{"compound": "half-Heusler hafnium nickel tin", "system": "at 8 GPa", "method": "PBEsol", "remark": "without LO-TO splitting", "highest phonon wavenumber at q = 0 (without LO–TO splitting) [cm⁻¹]": 252}
{"compound": "antifluorite magnesium stannide", "space_group": "Fm-3m", "system": "+2% biaxial strain in the (001) plane", "method": "PET-OMat-S (machine-learned potential)", "mean atomic volume [Å³/atom]": 27, "lab value": "unstrained Mg2Sn (Fm-3m): volume 25.73 Å³/atom (diffraction)"}